KSeCN (P21/c): theory against experiment

Highest zone-center phonon (calculated without LO-TO splitting): calculated: r2SCAN+rVV10 2106 cm⁻¹ | experiment: 2074 cm⁻¹ (powder, Raman)
Density: calculated: HSE06 2.22 g/cm³; r2SCAN+rVV10 2.57 g/cm³ | experiment: 2.347 g/cm³